DFT results

Task: estimate the r2SCAN+rVV10 result for trigonal NbW3Se5Te3 in P3m1, #156 (+1.5% uniaxial strain along [0001]).
Answer: cell volume per atom 23 Å³ per atom

Q: What does DFT-PBEsol give for trigonal LaBiAl2O6 in P-3m1, #164?
A: The cell volume per atom is 13 Å³ per atom.

Q: What does DFT-PBEsol give for tetragonal ordered Ga0.6Al0.4As in I-4m2, #119 (-1% biaxial strain in the (001) plane)?
A: The cell volume per atom is 23 Å³ per atom.

Q: What does DFT-HSE06 give for NiAg6Al in P4/mmm?
A: The cell volume per atom is 16 Å³ per atom.

Task: estimate the DFT-r2SCAN result for monoclinic ordered HgGeP0.5As1.5 in C2, #5 (+1% biaxial strain in the (001) plane).
Answer: cell volume per atom 25 Å³ per atom

Task: estimate the r2SCAN+SOC result for Nb2TaAu2 in I4/mmm.
Answer: cell volume per atom 18 Å³ per atom

Q: What does DFT-r2SCAN give for InPS3 in Immm?
A: The cell volume per atom is 25 Å³ per atom.

Task: estimate the DFT-PBEsol result for tetragonal Sc4SbTe2Se in I4/mmm, #139.
Answer: cell volume per atom 23 Å³ per atom

Q: What does MACE-MPA-0 (machine-learned potential) give for monoclinic Pd2Pt7AuAg in Cm, #8 (-0.5% biaxial strain in the (010) plane)?
A: The cell volume per atom is 16 Å³ per atom.

Task: estimate the DFT-r2SCAN result for orthorhombic CaCu2O3 in Pmmn, #59 (-3% uniaxial strain along [100]).
Answer: cell volume per atom 12 Å³ per atom

Q: What does DFT-PBEsol give for ScCoC in P42/mmc (no spin)?
A: The cell volume per atom is 13 Å³ per atom.

Task: estimate the DFT-r2SCAN result for monoclinic Hf2TiCrN4 in P2/m, #10.
Answer: cell volume per atom 10 Å³ per atom

Q: What does SOGGA give for orthorhombic Ca2Ni6Cu3Ag in Imm2, #44 (+1.5% uniaxial strain along [001])?
A: The cell volume per atom is 14 Å³ per atom.

Q: What does TM give for tetragonal ordered InP0.25As0.5Sb0.25 in P-4m2, #115?
A: The cell volume per atom is 29 Å³ per atom.

Task: estimate the DFT-r2SCAN result for rhombohedral ordered Hg0.75Zn0.25S0.25Te0.75 in R3m, #160.
Answer: cell volume per atom 31 Å³ per atom

Q: What does DFT-HSE06 give for tetragonal ordered Mg0.25Cd0.75Te in I-42m, #121 (-1.5% biaxial strain in the (110) plane)?
A: The cell volume per atom is 34 Å³ per atom.

Q: What does DFT-r2SCAN give for rhombohedral LuAlB2O6 in R-3, #148 (+2.4% biaxial strain in the (0001) plane)?
A: The cell volume per atom is 10 Å³ per atom.

Q: What does MACE-MPA-0 (machine-learned potential) give for double perovskite barium erbium niobate?
A: The cell volume per atom is 15 Å³ per atom.

Task: estimate the PET-OMat-S (machine-learned potential) result for tetragonal Ba3Mg4La in P4/mmm, #123.
Answer: cell volume per atom 39 Å³ per atom

Q: What does DFT-PBEsol give for monoclinic RhLiZnGa in Pm, #6 (+2.25% uniaxial strain along [001])?
A: The cell volume per atom is 14 Å³ per atom.

Q: What does DFT-HSE06 give for tetragonal LaPt3Ge in P4mm, #99?
A: The cell volume per atom is 19 Å³ per atom.

Q: What does rigid-ion Morse (force field) give for rhombohedral NiCr2TiO6 in R3, #146?
A: The cell volume per atom is 10 Å³ per atom.

Task: estimate the DFT-PBEsol result for monoclinic Cu2ZnSi2 in C2/m, #12 (-1% biaxial strain in the (001) plane).
Answer: cell volume per atom 14 Å³ per atom

Q: What does OFR2 give for monoclinic PtAg2Sn4 in C2/m, #12?
A: The cell volume per atom is 22 Å³ per atom.

Task: estimate the PET-MAD-S 1.6 (machine-learned potential) result for orthorhombic Pb5Zn2Se3Te4 in Imm2, #44.
Answer: cell volume per atom 30 Å³ per atom

Task: estimate the PET-OMat-S (machine-learned potential) result for CuMn2GeO6 in R3.
Answer: cell volume per atom 10 Å³ per atom

Q: What does DFT-r2SCAN give for Pt2NiSi3 in R3m (-2% biaxial strain in the (11-20) plane)?
A: The cell volume per atom is 15 Å³ per atom.

Task: estimate the DFT-r2SCAN result for orthorhombic ordered Hg0.4Cd0.6Se0.8Te0.2 in Imm2, #44 (+1% biaxial strain in the (100) plane).
Answer: cell volume per atom 31 Å³ per atom

Q: What does DFT (LDA) give for LiGeN in Pnma?
A: The cell volume per atom is 23 Å³ per atom.

Q: What does MACE-MPA-0 (machine-learned potential) give for Hf2Zr4RuSn2 in Amm2 (remark: doubtful: it relaxed to a cell whose proportions differ from the given one's by over 8%)?
A: The cell volume per atom is 21 Å³ per atom.

Q: What does SevenNet-l3i5 (machine-learned potential) give for Ba2SnWS6 in Pmn21 (remark: doubtful: it relaxed to a cell whose proportions differ from the given one's by over 8%)?
A: The cell volume per atom is 26 Å³ per atom.

When unstrained Ti3Cu4 (I4/mmm) is measured, the volume is 13.86 Å³/atom (diffraction).
Task: estimate the EAM (force field) result for tetragonal Ti3Cu4 in I4/mmm, #139 (-1.5% uniaxial strain along [110]) (remark: doubtful: it relaxed to a cell whose proportions differ from the given one's by over 8%).
Answer: cell volume per atom 14 Å³ per atom